DFT results

## SrGa4 (I4/mmm)
PBE+D3(BJ) results
computed band gap: 0.00 eV

## rhombohedral barium titanate, under uniaxial strain of -3% in the [0001] direction
revPBE results
computed band gap: 2.01 eV
experiment: unstrained BaTiO3 (P4mm): band gap 3.2 eV

## BiAsSeTe2, freestanding sheet
HSE results
computed band gap: 0.92 eV

## iron oxychloride (FeOCl), freestanding sheet
BLYP results
remark: not the ground state
computed band gap: 0.00 eV

## wurtzite indium nitride
HSEsol results
computed band gap: 0.50 eV
experiment: band gap 0.7 eV (300 K, direct)

## trigonal silver aluminum telluride (AgAlTe2) (#164)
PW91 results
computed band gap: 0.00 eV
experiment: AgAlTe2 (chalcopyrite, I-42d): band gap 2.35 eV

## monoclinic Zn2GeSiN4 (#4), +2.25% shear deformation between [001] and [010]
HSE06@PBE results
computed band gap: 4.16 eV

## monoclinic GeSi3 (#8), under uniaxial strain of +2% in the [001] direction
PBE0 results
computed band gap: 1.60 eV

## Al3B5N8 (Pmm2)
LDA results
computed band gap: 3.49 eV

## tetragonal BaCaHf2O6 (#123)
mBJ results
computed band gap: 5.04 eV

## monoclinic GaAl3N4 (#6), Pm ordering, 42% unlike pairs
LDA results
computed band gap: 3.66 eV
experiment: GaAl3N4 (alloy, P63mc): band gap 5.2 eV (film, doped, 295 K, photoluminescence)

## trigonal Cu2InAlO4 (#164), under uniaxial strain of -1% in the [0001] direction
GGA-PBE results
computed band gap: 0.67 eV

## tetragonal CsPbClBr2 (#123)
HSE results
computed band gap: 2.56 eV
experiment: CsPbClBr2 (alloy, Pnma): band gap 2.59 eV

## trigonal Zn3S2Te (#156)
LDA results
computed band gap: 0.27 eV

## HfPtSe2Te2 (P2/m)
HSE results
computed band gap: 0.00 eV

## orthorhombic Zr2SiPb (#31)
HSE results
computed band gap: 0.00 eV

## Mg2CdZnSe4 (Pm), +2% uniaxial strain along [100], other dimensions held
r²SCAN+D3(BJ) results
computed band gap: 2.07 eV

## orthorhombic VHf2IrO8 (#44), P = 10 GPa
r²SCAN results
remark: doubtful: the gap is so narrow that the bands may be crossed or inverted
computed band gap: 0.06 eV

## B4 magnesium selenide
WC results
computed band gap: 2.51 eV
experiment: MgSe (zinc blende, F-43m): band gap 4.05 eV (300 K)

## LaZn2 (P6/mmm), +0.75% shear strain between [1-100] and [0001]
GGA-PBEsol results
computed band gap: 0.00 eV

## trigonal InAlN2 (#156)
GGA-PBEsol results
computed band gap: 0.65 eV
experiment: Al0.5In0.5N (alloy, wurtzite, P63mc): optical gap 2.56 eV (film, sputtered on sapphire, degenerate n-type 10^20-10^21 cm-3, Burstein-Moss shifted)

## HfPtS2Te2, freestanding sheet, uniaxially strained in-plane by +3%, normal to a shortest lattice vector, remaining dimensions unchanged
GGA-PBEsol results
computed band gap: 0.00 eV

## trigonal Ga2PAs (#156)
HSEsol results
computed band gap: 1.82 eV
experiment: GaP0.5As0.5 (alloy, F-43m): band gap 2.05 eV

## monoclinic AgBiO2 (#12)
AM05 results
computed band gap: 1.12 eV